First-principles data

Formula & Space group & System & Functional & Remark & Theoretical band gap [eV] & measured \\
\hline
Co2Si-type Sr$_2$Ge & - & - & r2SCAN & - & 0.67 & - \\
SrLaInO$_4$ & Pca2$_1$ & - & HSE06 & - & 4.31 & - \\
Li2C2 & Immm & - & HSE06 & - & 4.73 & - \\
Zn2TeS & P-4m2 & - & HSE06 & - & 1.93 & ZnS0.5Te0.5 (alloy): band gap = 2.36 eV \\
SrCd$_2$P$_2$ & P$\bar{3}$m1 & - & r2SCAN+rVV10 & - & 1.23 & band gap = 1.29 eV (a direct gap, at 298 K, by photoluminescence, on a powder) \\
Nb3SI3Br4 & P3m1 & - & rev-vdW-DF2 & - & 0.72 & - \\
PbS$_3$ & Aea2 & - & G0W0 with spin-orbit coupling & - & 1.52 & - \\
Au$_2$SiO$_3$ & P2$_1$2$_1$2$_1$ & - & HSE06 & - & 1.73 & - \\
Ag$_{16}$Hg$_8$Ge$_7$WS$_{32}$ & P1 & - & HSE06 & - & 0.45 & - \\
Y$_3$CoO$_6$ & Cmc2$_1$ & - & HSE06 & - & 3.34 & - \\
Sr$_2$PdSn$_6$ & P$\bar{3}$m1 & - & r2SCAN & - & 0.00 & - \\
Si$_2$Se & Cmcm & - & r2SCANh & - & 0.59 & - \\
PbGe$_3$S$_4$ & Pm & - & HSE06 & - & 1.34 & - \\
chalcopyrite MgSiAs$_2$ & - & - & HSE06 & - & 1.80 & band gap = 1.83 eV \\
Ca$_5$Sb$_2$Te$_2$ & Cmce & - & G0W0 with spin-orbit coupling & - & 1.53 & - \\
Al$_5$Sb$_3$Te$_3$ & Pmm2 & - & r2SCANh & - & 1.65 & - \\
Ga$_{12}$Al$_3$BiP$_{16}$ & I$\bar{4}$3m & - & r2SCANh & - & 1.12 & - \\
HoTaO$_4$ & P2/c & - & HSE06 & 4f levels left out & 5.76 & - \\
Ga$_3$AlP$_4$ & I$\bar{4}$2m & - & an optimally tuned hybrid with spin-orbit coupling & - & 2.39 & - \\
double perovskite Sr$_2$LaBiO$_6$ & - & - & HSE06 & - & 3.49 & - \\
Sn$_4$Se$_3$S & Pm & start: r²SCAN & GW (G₀W₀@r2SCAN) & - & 1.35 & Sn4Se3S (alloy, Pnma): band gap = 0.94 eV (300 K) \\
KCuTe2 & P21/c & - & r2SCAN+rVV10 & - & 0.77 & - \\
CsSnI$_3$ & Pnma & - & HSE06 & - & 2.72 & - \\
FeGaAl & I4mm & - & r2SCAN & - & 0.00 & - \\